[r2SCAN meta-GGA] calcium metavanadate (C2/m, No. 12): incompressibility = 62 GPa [lab value: bulk modulus 49.1 GPa (powder, high-pressure synchrotron X-ray diffraction)]
[r2SCAN meta-GGA] V6Mo5Fe (Immm): incompressibility = 215 GPa
[r2SCAN meta-GGA] hafnium oxide (Pbcn, No. 60): incompressibility = 191 GPa [lab value: HfO2 (PbCl2 type, Pnma): bulk modulus 340 GPa]
[r2SCAN+rVV10] Ag2AlBS4 (I-4): incompressibility = 86 GPa
[r2SCAN meta-GGA] NbNi2B2 (C2/m, No. 12): incompressibility = 240 GPa
[r2SCAN+rVV10] Cs2TiCl6 (Fm-3m): incompressibility = 16 GPa
[r2SCAN meta-GGA] TbCo4Ga (P6/mmm, No. 191): incompressibility = 133 GPa
[DFT-LDA] chromium gallium carbide MAX phase (P63/mmc, No. 194): incompressibility = 217 GPa [lab value: bulk modulus 188 GPa (powder, synchrotron XRD in a diamond anvil cell to 50 GPa)]
[r2SCAN meta-GGA] CaV4S8 (F-43m): incompressibility = 64 GPa
[r2SCAN+rVV10] double perovskite bismuth nickel manganese oxide (P21/c, No. 14): incompressibility = 180 GPa
[r2SCAN+U] Ni2Mn3O8 (C2/m, No. 12): incompressibility = 157 GPa
[r2SCAN meta-GGA] kesterite-type CZTS: incompressibility = 77 GPa [lab value: bulk modulus 74 GPa (ordered kesterite, 300 K, high-pressure powder XRD)]
[r2SCAN meta-GGA] TbCo4B (P6/mmm): incompressibility = 168 GPa
[r2SCAN+rVV10] ScNbTc (P4/nmm): incompressibility = 127 GPa
[r2SCAN meta-GGA] CdMoN2 (P63/mmc, No. 194): incompressibility = 226 GPa
[r2SCAN meta-GGA] InGa2AlO6 (Pna21, No. 33): incompressibility = 119 GPa
[r2SCAN+rVV10] ordered CdTe0.25S0.75 (I-42m, No. 121): incompressibility = 57 GPa
[r2SCAN meta-GGA] ordered Hf2Cd0.5Zn0.5 (Cmmm, No. 65): incompressibility = 113 GPa
[r2SCAN meta-GGA] ZnIn2SnO6 (R3): incompressibility = 179 GPa
[r2SCAN+rVV10] Li2MgF4 (P4122, No. 91): incompressibility = 69 GPa
[GGA-PBEsol] Pd3Pt2 (I4/mmm, No. 139): incompressibility = 240 GPa
[r2SCAN+rVV10] BaCuScTe3 (Cmcm): incompressibility = 45 GPa
[GGA-PBEsol] SmCuAl (P-62m, No. 189): incompressibility = 84 GPa
[r2SCAN meta-GGA] Ba3OTe2 (P4/nmm, No. 129): incompressibility = 26 GPa